Simulation summary

Na2HgSnS4 in I-4; GGA-PBEsol; crystal density: 3.849 g/cc; average nearest-neighbour interatomic distance: 2.512 Å; unit-cell parameter a: 6.411 Å; lattice constant c: 10.36 Å; avg. distance from S to its 4 NNs: 2.618 Å
As2Ga7Sb5 in #160; r²SCAN; crystal density: 5.458 g/cc; average nearest-neighbour interatomic distance: 2.571 Å; unit-cell parameter a: 4.251 Å; lattice constant c: 72.73 Å; mean distance between the antimony site and the 4 closest atoms: 2.629 Å
Br4ClIZr2 in #6; r2SCAN+D3(BJ); crystal density: 4.268 g/cc; average nearest-neighbour interatomic distance: 2.674 Å; unit-cell parameter a: 6.769 Å; b lattice parameter: 6.274 Å; lattice constant c: 6.870 Å; angle between the a and c axes of the conventional cell: 117.6 deg
MgZr2Au3 in P4/mmm; r²SCAN; crystal density: 11.70 g/cc; average nearest-neighbour interatomic distance: 2.904 Å; unit-cell parameter a: 3.155 Å; lattice constant c: 11.38 Å; mean distance between the zirconium site and the 12 closest atoms: 3.036 Å
IrCu3 intermetallic in #221; r²SCAN; crystal density: 13.00 g/cc; average nearest-neighbour interatomic distance: 2.586 Å; unit-cell parameter a: 3.657 Å; mean distance between the iridium site and the 12 closest atoms: 2.586 Å
Pd2Cu2Sn in I4mm; r²SCAN; crystal density: 10.22 g/cc; average nearest-neighbour interatomic distance: 2.651 Å; unit-cell parameter a: 3.248 Å; lattice constant c: 14.13 Å; mean distance between the Pd site and its first-shell neighbors: 2.804 Å
full-Heusler Co2SnTi; r²SCAN; crystal density: 8.504 g/cc; average nearest-neighbour interatomic distance: 2.623 Å; unit-cell parameter a: 6.057 Å; mean distance between the titanium site and the 8 closest atoms: 2.623 Å [expt.: density = 8.49 g/cm³ (AlCu2Mn type, X-ray density), a = 6.077 Å]
Lu2SbTe in R3m; r²SCAN; crystal density: 8.856 g/cc; average nearest-neighbour interatomic distance: 2.995 Å; unit-cell parameter a: 4.196 Å; lattice constant c: 22.11 Å; mean distance between the lutetium site and the 6 closest atoms: 3.046 Å
SrMgAl4 intermetallic in #191, -2% uniaxial strain parallel to [11-20]; r²SCAN (remark: doubtful: the k-mesh, or the interpolation on it, may be too coarse); crystal density: 2.710 g/cc; average nearest-neighbour interatomic distance: 2.842 Å; shortest center-to-vertex distance in the Sr coordination polyhedron: 3.439 Å; avg. transverse strain εT: 1.036 %
Be4OTe3 in #215; r²SCAN; crystal density: 5.094 g/cc; average nearest-neighbour interatomic distance: 2.047 Å; unit-cell parameter a: 5.214 Å; avg. distance from Te to its 4 NNs: 2.445 Å; avg. distance from O to its 4 NNs: 1.807 Å
Ba3GeO3S2 in #160; r²SCAN; crystal density: 4.535 g/cc; average nearest-neighbour interatomic distance: 2.261 Å; unit-cell parameter a: 8.327 Å; lattice constant c: 10.91 Å; mean nearest-neighbor distance dNN(O): 1.776 Å; mean nearest-neighbor distance dNN(S): 2.614 Å
ScZrP2 (scandium zirconium phosphide) in #141; r²SCAN; crystal density: 4.431 g/cc; average nearest-neighbour interatomic distance: 2.643 Å; unit-cell parameter a: 5.289 Å; lattice constant c: 10.62 Å; mean distance between the zirconium site and the 6 closest atoms: 2.652 Å